## CSe₂ in Pnma, no. 62
r2SCAN+D3(BJ) results
average volume per atom: 29.2 Å³ per atom

## Cu₄Mg₄LaCa in P1̄, no. 2
PET-OMat-S (machine-learned potential) results
average volume per atom: 21.7 Å³ per atom

## SnFeNbLi in F4̄3m, no. 216, +0.5% biaxial strain in the (001) plane
PET-OMat-S (machine-learned potential) results
average volume per atom: 14.7 Å³ per atom

## InGaP2 in P3m1, -1.5% biaxial strain in the (0001) plane
GFN1-xTB (tight binding) results
average volume per atom: 23.6 Å³ per atom

## C₁₈H₁₀Cl₂O₂S₂ in P1̄, no. 2, +1.5% uniaxial strain along [100]
rVV10 results
average volume per atom: 11.0 Å³ per atom
experiment: unstrained C18H10Cl2O2S2 (P-1): volume 11.20 Å³/atom (130 K, diffraction)

## PuGa in Cmmm
MACE-MPA-0 (machine-learned potential) results
average volume per atom: 21.6 Å³ per atom

## AlFe₂Ta in P4/mmm, no. 123
HSE06 results
average volume per atom: 12.7 Å³ per atom

## Sc₄SrCaO₈ in P3̄1m, no. 162
rigid-ion Morse (force field) results
average volume per atom: 17.3 Å³ per atom

## Pb₃PtBa in I4mm, no. 107
LDA results
average volume per atom: 28.4 Å³ per atom

## Al4SiC4 in P63mc, -2% uniaxial strain along [0001]
SevenNet-l3i5 (machine-learned potential) results
average volume per atom: 11.3 Å³ per atom
experiment: unstrained Al4SiC4 (P63mc): volume 11.20 Å³/atom (298 K, diffraction)

## V₂O₅ in Pbam, no. 55
PBEsol results
remark: doubtful: it relaxed to a cell whose proportions differ from the given one's by over 8%
average volume per atom: 13.9 Å³ per atom
experiment: V2O5 (Pmmn): volume 12.91 Å³/atom (diffraction)

## Fe₃TiY₂Ge₄ in C222, no. 21
MACE-MPA-0 (machine-learned potential) results
average volume per atom: 16.8 Å³ per atom

## CuNb₂ in P6₃/mmc, no. 194, at 20 GPa
mBEEF results
average volume per atom: 14.3 Å³ per atom

## Rb2LiAsF6 in Fm-3m, -1.2% uniaxial strain along [001]
PBEsol results
average volume per atom: 14.5 Å³ per atom

## C16H10ZnN4S4 in C2
rVV10 results
average volume per atom: 11.9 Å³ per atom

## Ga₂In₂ScN₅ in R3m, no. 160
PET-OMat-S (machine-learned potential) results
average volume per atom: 14.1 Å³ per atom